{"compound": "MnAgSe2", "space_group": "I-42d, tetragonal", "method": "BEEF-vdW", "remark": "not the ground state", "D(E) averaged from about 0.2 eV below to about 0.2 eV above EF [states/eV per atom]": 0.974, "largest on-site spin moment [Bohr magnetons]": 3.713}
{"compound": "Au2Ni4MnMgN2", "space_group": "I4/mmm, tetragonal", "system": "-2% biaxial strain parallel to (100)", "method": "DFT-PBEsol", "remark": "not the ground state", "min. optical phonon freq. at Γ (imag. as negative) [cm^-1]": 58.06}
{"compound": "InPdRuMg", "space_group": "F-43m, cubic", "method": "PET-OMat-S (machine-learned potential)", "min. optical phonon freq. at Γ (imag. as negative) [cm^-1]": 145.1}
{"compound": "ordered Mg0.5Hg0.5Se", "space_group": "C2/m, monoclinic", "method": "DFT-PBEsol", "incompressibility [GPa]": 27}
{"compound": "SnCl2", "space_group": "C2/m", "method": "rVV10", "remark": "without LO-TO splitting", "highest Γ-point phonon frequency [cm^-1]": 225}
{"compound": "Ta3Ni", "space_group": "Pm-3n", "method": "BEEF-vdW", "incompressibility [GPa]": 201}
{"compound": "MgS2", "space_group": "Pa-3", "system": "+1% biaxial strain in the (001) plane", "method": "r2SCAN+D3(BJ)", "theoretical VBM–CBM gap [eV]": 2.80}
{"compound": "Ga3InBAs5", "space_group": "R3m, rhombohedral", "system": "lattice fixed to that of InGa3BP5", "method": "DFT-PBEsol", "D(E) averaged from about 0.2 eV below to about 0.2 eV above EF [states/eV per atom]": 0.045}
{"compound": "Pd2Fe2Cr", "space_group": "I4/mmm, tetragonal", "system": "at p = 4.5 GPa", "method": "DFT-PBEsol", "remark": "doubtful", "magnetic moment [Bohr magnetons per atom]": 0.65}
{"compound": "CuRhIrTi", "space_group": "F-43m, cubic", "method": "r2SCAN+SOC", "D(E) averaged from about 0.2 eV below to about 0.2 eV above EF [states/eV per atom]": 1.010, "avg. Fermi velocity vF [10⁵ m/s]": 2.640}
{"compound": "NiRu3Mo2", "space_group": "P3m1, trigonal", "method": "DFT-PBEsol", "mean atomic volume [Å^3/atom]": 13.6}
{"compound": "ordered Mg0.5Zn0.5O", "space_group": "I41/amd, tetragonal", "measured": "Mg0.5Zn0.5O (alloy, P63mc): band gap 4.5 eV (film)", "method": "WC", "theoretical VBM–CBM gap [eV]": 2.00}
{"compound": "Mg4CsP2As", "space_group": "P4/mmm, tetragonal", "method": "DFT-PBEsol", "min. optical phonon freq. at Γ (imag. as negative) [cm^-1]": 36.14}
{"compound": "hcp Lu", "system": "(11-20) biaxial strain, ε∥ = +3%, ε⊥ = 0", "method": "PET-OMat-S (machine-learned potential)", "energy difference ΔE with respect to the unstrained lattice [meV per atom]": 15.44, "avg. in-plane stress (+ = tension) [GPa]": 2.727}
{"compound": "InAg3", "space_group": "I4/mmm, tetragonal", "method": "DFT-r2SCAN", "unit-cell parameter a [angstrom]": 4.209, "unit-cell parameter c [angstrom]": 8.283, "density [g/cm^3]": 9.923, "mean nearest-neighbor separation [angstrom]": 2.952}
{"compound": "CoW2Mo", "space_group": "Ama2, orthorhombic", "method": "DFT-r2SCAN", "avg. distance from W to its 14 NNs [angstrom]": 2.843}